* MnK2I2Cl4 [I4/mmm]: GW (G₀W₀@HSE06) calculated band gap E_g 1.62 eV
* Al6Co5Ru(010) [Cmmm], film thickness 6.0 Å: HSE06 calculated band gap E_g 0.00 eV
* Al5NP3As [Imm2]: HSE06 calculated band gap E_g 1.89 eV
* WAg [Cmme]: HSEsol calculated band gap E_g 0.00 eV
* SnCu2Br6 [R-3], nanosheet, number of layers: 1: LDA calculated band gap E_g 0.53 eV
* BeP2(001) [P21/c], film thickness 3.4 Å: HSE06 calculated band gap E_g 1.44 eV
* Ti4TaRu5 [P4/mmm], (110) surface, 8.7 Å film: vdW-DF-cx calculated band gap E_g 0.00 eV
* Zr3IrNi2Zn3 [P-62m], (10-10) surface, 18.3 Å film: HSE06 calculated band gap E_g 0.00 eV
* BiLaO2Se(010) [P21/m], film thickness 6.1 Å: HSE06 calculated band gap E_g 2.95 eV
* AgCoSb2 [P-3m1]: GAM calculated band gap E_g 0.00 eV
* SnRuCe(010) [C2/m], film thickness 9.5 Å: r²SCAN+rVV10 calculated band gap E_g 0.00 eV
* BiSb3Se6(010) [P21/m], film thickness 8.0 Å: HISS+SOC calculated band gap E_g 1.74 eV
* Pb2AcNaS4(100) [I4/mmm], film thickness 14.8 Å: HSE06 calculated band gap E_g 1.65 eV
* ZrSe2I2 [C2/m], nanosheet, number of layers: 1: r²SCAN+D3(BJ) calculated band gap E_g 1.65 eV
* SnV2(110) [I4/mmm], film thickness 11.4 Å: HSE06 calculated band gap E_g 0.00 eV
* PdTiSi(10-10) [P-62m], film thickness 9.2 Å: r2SCAN calculated band gap E_g 0.00 eV
* GaAl2CuFe2 [I4/mmm]: PBEsol calculated band gap E_g 0.00 eV
* CuAg8 [P-1]: r²SCAN+D3(BJ)-ATM calculated band gap E_g 0.00 eV
* Hf5Ru4Co [P4/mmm]: OFR2 calculated band gap E_g 0.00 eV
* V2Ca3O8 [C2/m]: SCAN calculated band gap E_g 3.81 eV; vs experiment: V2Ca3O8 (R3c): optical gap 3.55 eV (powder, UV-vis diffuse reflectance onset)
* AlFrPo2 [C2/c]: HSE06 calculated band gap E_g 2.13 eV
* Zn3Hg2S3Te2 [Cm]: HSE06 calculated band gap E_g 0.86 eV
* Zn2CdSe3 [P21/m], nanosheet, number of layers: 2: r²SCAN+D3(BJ) calculated band gap E_g 2.12 eV
* Ca2AuO2Cl [R-3m]: HSE06 calculated band gap E_g 4.01 eV
* rocksalt NaH: HSE06@PBE calculated band gap E_g 4.87 eV
* Sn2Ir(311) [Fm-3m], film thickness 9.6 Å: PBEsol calculated band gap E_g 0.00 eV; vs experiment: bulk Sn2Ir (Fm-3m): band gap 0 eV (a metal, no gap)
* Pt2Ni5 [I4/mmm]: PBEsol calculated band gap E_g 0.00 eV
* PdMnYSi2(100) [I-4m2], film thickness 6.0 Å: HSE06 calculated band gap E_g 0.00 eV
* Al4Ga2PdLa [P4/mmm]: HSE06 calculated band gap E_g 0.00 eV
* InZnCsCl6(11-20) [P312], film thickness 6.5 Å: PBEsol calculated band gap E_g 3.51 eV
* Ru2Ir3Zn [P4/mmm], (110) surface, 11.5 Å film: vdW-DF3-opt1 calculated band gap E_g 0.00 eV
* AlNi2Hf2Sb(010) [I-42d], film thickness 10.5 Å: PBEsol calculated band gap E_g 0.00 eV